| crystal | symmetry | case | functional | remark | result | measured |
|---|---|---|---|---|---|---|
| Ni$_3$AuSn$_6$ | C2/m, No. 12 | - | HSEsol | - | density of states N(E) averaged over approximately E$_F$ ± 0.4 eV 0.306 states/eV per atom | - |
| FrCuAs | C2/m | (110) surface, 11.9 Å film | HSE06 | - | CBM depth below vacuum 3.64 eV | - |
| RuPd$_3$Ge$_4$ | Pm, No. 6 | - | PET-MAD-S 1.6 (machine-learned potential) | - | formation energy per atom -0.38 eV/atom | - |
| ordered Ga$_{0.25}$Al$_{0.75}$P | Pmm2, No. 25 | Hg substitutional on Al (site 1 of 2), sublattice concentration 1/12 | r²SCAN | - | a 3.886 Å; lattice constant b 7.766 Å; length of lattice vector c 5.479 Å; avg. dopant–NN distance (4 neighbors) 2.520 Å; ΔV/V (per-atom volumes) 1.204 % | - |
| ZrNiAuAl | P$\bar{3}$m1, No. 164 | (10$\bar{1}$0) surface, 3.7 Å thick | HSE06 | - | WF 3.71 eV | - |
| CuAlGe | F-43m | (110) surface, 6.1 Å film | LDA | - | WF 4.84 eV | - |
| HfTi$_3$Ni$_3$Si$_5$ | Pm, No. 6 | neutral Ti vacancy defect (next to 4 Ni, 6 Si and 2 Ti), calculated in a cell of 24 atoms | HSE06 | - | density of states N(E) averaged over approximately E$_F$ ± 0.4 eV 0.425 states/eV per atom | - |
| Pb$_3$Sn$_2$S$_2$Te$_3$ | Cm, No. 8 | - | LDA | doubtful: the gap is so narrow that the bands may be crossed or inverted | calculated band-gap energy 0.06 eV | - |
| Li$_3$TaO$_4$ (lithium orthotantalate) | C2/m, No. 12 | - | r²SCAN | - | average volume per atom 9.3 A^3/atom | Li3TaO4 (C2/c): volume = 9.43 Å³/atom (293 K, diffraction) |
| Pt2CuAl | Pmmm | - | PBEsol | - | calculated band-gap energy 0.00 eV | - |
| ordered Mo$_{0.25}$W$_{0.75}$Pt$_2$ | Immm, No. 71 | - | PET-OMat-S (machine-learned potential) | - | average volume per atom 15.6 A^3/atom | - |
| In$_2$Si$_2$TeS$_5$ | - | two-dimensional (2D) nanosheet | HSE06 | doubtful | CBM depth below vacuum 4.17 eV | - |
| Sn$_2$Ge$_3$Si$_7$ | Pm, No. 6 | neutral Ge-on-Si antisite (site 4 of 7), supercell size: 24 atoms, reference: pure elements | HSE06 | doubtful: it includes the strain energy of another functional's geometry | energy of formation -0.08 eV | - |
| BaYBi | I4/mmm, No. 139 | (100) surface, 4.9 Å thick | r²SCAN | - | calculated band-gap energy 0.00 eV | - |
| CaMg$_4$Pd$_2$ | P4$_2$/mnm, No. 136 | (001) surface, 11.0 Å thick | HSE06 | - | calculated band-gap energy 0.00 eV | - |
| Mg$_2$ZnN$_2$ | I4/mmm, No. 139 | (110) surface, 13.3 Å thick | LDA | - | surface energy per unit area 0.83 J m⁻² | - |
| beta-lithium ferrophosphate | - | - | vdW-DF-C09 | - | maximum local spin moment 3.625 μB | LiFePO4 (Pnma): ordered moment = 4.09 μB (for Fe) |
| Ti$_4$SiC$_2$Sb | P$\bar{6}$m2, No. 187 | (11$\bar{2}$0) surface, 6.2 Å thick | r²SCAN+SOC | doubtful: it includes the strain energy of another functional's geometry | surface energy per unit area 1.93 J m⁻² | - |
| CuSbSe | P213 | - | LDA | - | density of states N(E) averaged over approximately E$_F$ ± 0.4 eV 0.462 states/eV per atom | - |
| K$_2$MgZrSe$_3$S | Pm, No. 6 | - | MVS | doubtful | effective mass of electrons 0.65 m_e | - |
| TiV | P4/nmm, No. 129 | (001) surface, 19.3 Å thick | PBEsol | - | surface energy per unit area 1.61 J m⁻² | - |
| GaAlS$_3$ | Pnma, No. 62 | neutral Al vacancy defect, supercell size: 40 atoms, reference: pure elements | PET-OMat-S+D3(BJ) (machine-learned potential) | doubtful: the cell, or its vacuum, may be too small for this result | energy of formation 4.18 eV | - |
| W$_6$Ag | C2/m, No. 12 | (110) surface, 8.1 Å thick | r²SCAN | - | WF 4.01 eV | - |
| CdZnTe2 | P3m1 | V substituting for Zn, 1 in 9 | EV93 | - | total magnetization of the cell 3.004 μB; maximum local spin moment 2.573 μB | - |
| HfTi2AlN | Cmcm | (110) surface, 11.9 Å film | SG4 | doubtful: it includes the strain energy of another functional's geometry | surface energy per unit area 2.58 J m⁻² | - |
| Ag2ZnSnS4 | I-42m | Ru substituting for Ag, 1 in 10 | PBEsol | doubtful | total magnetization of the cell 0.190 μB; maximum local spin moment 0.065 μB | - |
| ordered HfS$_{0.5}$Se$_{1.5}$ | Pmn2$_1$, No. 31 | two-dimensional (2D) nanosheet, thickness of 2 layers | HISS | - | effective mass of electrons 0.36 m_e | - |
| LiNbFeSn | F$\bar{4}$3m, No. 216 | (110) surface, 8.6 Å thick | r²SCAN | - | net spin moment 0.25 μB per atom | - |
| Mn$_2$Rh$_3$Ge | - | (010) slab, about 13 Å thick, orientation given in the ordered crystal's axes, with iron in place of the outermost manganese | HSEsol | - | density of states N(E) averaged over approximately E$_F$ ± 0.2 eV 0.203 states/eV per atom; electron spin polarization in an energy window around E$_F$ 26.43 %; maximum local spin moment 4.172 μB | - |
| hexagonal Laves phase Be$_2$W | - | neutral H interstitial, calculated in a cell of 36 atoms | HSE06 | - | density of states N(E) averaged over approximately E$_F$ ± 0.4 eV 0.148 states/eV per atom | - |
| Re2SSe2Te | P-1 | sheet, 2 layers | rev-vdW-DF2 | - | calculated minimum direct band gap 1.330 eV | - |
| Pb$_4$Cd$_2$Se$_5$Te | P$\bar{3}$m1, No. 164 | neutral Pb-on-Se antisite (site 1 of 3), calculated in a cell of 36 atoms | r²SCAN+rVV10 | doubtful | total magnetization of the cell 0.250 μB; maximum local spin moment 0.045 μB | - |